First-principles data

Lu2Sn2O7 (Fd-3m) was studied in DFT-HSE06, where its calculated bandgap equals 4.47 eV.
monoclinic Cu16Zn8Ge8OS31 (Cm) was studied in r2SCANh, where its calculated bandgap equals 1.41 eV.
monoclinic BaPb2O2Te (P21/m) was studied in DFT-HSE06, where its calculated bandgap equals 2.18 eV.
Within DFT-HSE06, orthorhombic CdSnAsP (I212121) is found to have a calculated bandgap of 0.75 eV.
rhombohedral Ca4ZnSe5 (R3m) was studied in DFT-HSE06, where its calculated bandgap equals 2.51 eV.
monoclinic FeIn31Sn16Se16 (P2) was studied in r2SCAN+rVV10, where its calculated bandgap equals 0.00 eV.
Within HSE06+D3, tetragonal BeSnSb2 (I-42d) is found to have a calculated bandgap of 0.47 eV.
As measured, FeAsS (P21/c) has a band gap of 0.78 eV. Within DFT-HSE06, arsenopyrite (iron sulfarsenide) is found to have a calculated bandgap of 1.31 eV.
Within DD-RSH-CAM with spin-orbit coupling, orthorhombic Ag2MgIn2S5 (C2221) is found to have a calculated bandgap of 2.51 eV.
Measurements on SrB4O7 (Pmn21) find an optical gap of 10.33 eV (orthorhombic Pmn21, optical absorption edge). orthorhombic SrB4O7 (strontium tetraborate) (Pmn21) was studied in DFT-r2SCAN, where its calculated bandgap equals 8.01 eV.
tetragonal ordered Mg0.5Cd0.5GeAs2 (I-4) was studied in DD-RSH-CAM with spin-orbit coupling, where its calculated bandgap equals 1.18 eV.
Within DFT-r2SCAN, WSiO5 (Cc) is found to have a calculated bandgap of 3.47 eV.
Within DFT-PBEsol, orthorhombic TaFeGe (Pnma) is found to have a calculated bandgap of 0.00 eV.
Within DFT-HSE06, triclinic OsSi7O16 (P1) is found to have a calculated bandgap of 2.41 eV.
monoclinic MgPSe2S (C2/m) was studied in HSE06+D3, where its calculated bandgap equals 3.09 eV.
triclinic Ba8Sr7Bi8ZnIn8O48 (P1) was studied in B3LYP, where its calculated bandgap equals 1.95 eV.